DFT results

rev-vdW-DF2 run on W2Mo2STe7 (Pm), -1% uniaxial strain along [100] (remark: doubtful) finished: mean electron effective mass = 0.52 m_e
GGA-PBE run on rutile SnO2 (P42/mnm), +0.8% biaxial strain in the (001) plane finished: mean electron effective mass = 0.17 m_e; vs lab value: unstrained SnO2 (P42/mnm): electron mass = 0.3 m_e (density-of-states)
DFT-LDA run on ZrSnS4 (I-4) finished: mean electron effective mass = 0.67 m_e
GGA-PBEsol run on Ga3AlN4 (Pm) finished: mean electron effective mass = 0.21 m_e
PBE+U run on KScZr2O6 (I-42m) (remark: doubtful) finished: mean electron effective mass = 2.29 m_e
GGA-PBE run on InGaP2 (R3m) finished: mean electron effective mass = 0.06 m_e; vs lab value: InGaP2 (alloy, F-43m): electron mass = 0.092 m_e (film, optically detected cyclotron resonance)
r²SCAN run on Ge2ZrTiO8 (P2), -1.5% biaxial strain in the (001) plane finished: mean electron effective mass = 1.60 m_e
r²SCAN run on MgZnO2 (P-3m1), +2.4% uniaxial strain along [11-20] finished: mean electron effective mass = 0.34 m_e